DFT results

| Formula | Space group | Case | Theory | Volume [Å3/atom] | experiment |
|---|---|---|---|---|---|
| TiRh₂Ge₂ | Fmmm | - | DFT (r2SCAN) | 16 | - |
| BaLa₂TiO₆ | C2/m | - | r2SCAN+D3(BJ)-ATM | 15 | - |
| Fe₂GaB₂ | Cmmm | - | DFT (r2SCAN) | 9 | - |
| w-BN | - | -1.5% uniaxial strain parallel to [112̄0] | non-SCC DFTB (tight binding) | 6 | unstrained BN (F-43m): volume = 5.91 Å³/atom (diffraction) |